Calculated properties

- lacunar spinel V4AlS8 [F-43m, #216]: r²SCANh lattice parameter along the a axis 9.825 angstrom [experiment: a = 9.688 Å (single crystal, single-crystal X-ray diffraction)]
- monoclinic MoO2 [P21/c, #14]: hybrid DFT (HSE06) lattice parameter along the a axis 5.530 angstrom, unit-cell parameter b 4.850 angstrom, c lattice constant 5.619 angstrom, beta 119.73 ° [experiment: a = 4.86, c = 2.79 Å (distorted rutile, rutile-type subcell of distorted structure, on the paper's own axes)]
- tetragonal zircon VBiO4 [I41/amd, #141]: hybrid DFT (HSE06) lattice parameter along the a axis 7.311 angstrom, c lattice constant 6.409 angstrom [experiment: a = 7.3, c = 6.457 Å (powder)]
- CuAu-I-type PtMn: B3LYP lattice parameter along the a axis 2.921 angstrom, c lattice constant 3.684 angstrom [experiment: a = 2.83, c = 3.665 Å (L1_0, primitive tetragonal cell)]
- C40 VSi2 [P6422]: rVV10 lattice parameter along the a axis 4.576 angstrom, c lattice constant 6.382 angstrom [experiment: a = 4.573 Å (hexagonal)]
- CdNa2Ge2Se6 [Cc, #9]: optB88-vdW lattice parameter along the a axis 7.590 angstrom, unit-cell parameter b 13.345 angstrom, c lattice constant 12.251 angstrom, beta 98.25 °
- triclinic TlSbS2: optB88-vdW lattice parameter along the a axis 6.181 angstrom, unit-cell parameter b 6.576 angstrom, c lattice constant 11.914 angstrom, α 103.63 °, beta 96.91 °, interaxial angle gamma 106.13 ° [experiment: a = 6.123, b = 6.293, c = 11.838 Å (on the paper's own axes)]
- perovskite TiYO3: revPBE lattice parameter along the a axis 5.731 angstrom, unit-cell parameter b 7.739 angstrom, c lattice constant 5.364 angstrom [experiment: a = 5.69, b = 7.583, c = 5.318 Å (127 K, diffraction, on the paper's own axes)]
- Bi2O2Se [I4/mmm, #139]: PBE0 lattice parameter along the a axis 3.876 angstrom, c lattice constant 12.243 angstrom [experiment: a = 3.891, c = 12.21 Å (quoted from Boller 1973)]
- Ni3B [Pnma, #62]: PBE0 lattice parameter along the a axis 5.067 angstrom, unit-cell parameter b 6.604 angstrom, c lattice constant 4.356 angstrom [experiment: a = 5.222, b = 6.617, c = 4.392 Å (293 K, diffraction, on the paper's own axes)]
- paramelaconite (Cu4O3): r²SCANh lattice parameter along the a axis 5.787 angstrom, c lattice constant 9.849 angstrom [experiment: a = 5.837, c = 9.932 Å (diffraction)]
- V2FeO4 [Fd-3m, #227]: revPBE+D3 (remark: D3 may have made this false) lattice parameter along the a axis 8.343 angstrom [experiment: a = 8.47 Å (spinel)]
- Mo3Mn2O8 [P63mc, #186]: SCAN lattice parameter along the a axis 5.774 angstrom, c lattice constant 10.204 angstrom [experiment: a = 5.799, c = 10.268 Å (diffraction)]
- fluorite EuF2: LAK lattice parameter along the a axis 5.835 angstrom [experiment: a = 5.808 Å (fluorite type (C1))]
- BiVO2(SeO3)2 [P21/c]: hybrid DFT (HSE06) (remark: it relaxed far from the starting structure) lattice parameter along the a axis 6.998 angstrom, unit-cell parameter b 7.189 angstrom, c lattice constant 27.727 angstrom, beta 88.71 °
- AlNb4C3 MAX phase: HSE06+D3 lattice parameter along the a axis 3.094 angstrom, c lattice constant 23.790 angstrom [experiment: a = 3.123, c = 24.109 Å (413 MAX phase)]